{"formula": "monoclinic Tl2Te3 (dithallium tritelluride)", "sg": "Cc, no. 9", "xc": "vdW-DF3-opt2", "lattice parameter a [Å]": 11.943, "b lattice parameter [Å]": 6.704, "unit-cell parameter c [Å]": 10.273, "∠(a, c) [°]": 122.65}
{"formula": "monoclinic InRbS2", "sg": "C2/c, no. 15", "xc": "AM05", "lattice parameter a [Å]": 11.186, "b lattice parameter [Å]": 11.186, "unit-cell parameter c [Å]": 15.720, "∠(a, c) [°]": 100.27, "experiment": "a = 11.065, b = 11.064, c = 15.58 Å (single crystal, 153 K, single-crystal X-ray diffraction, on the paper's own axes)"}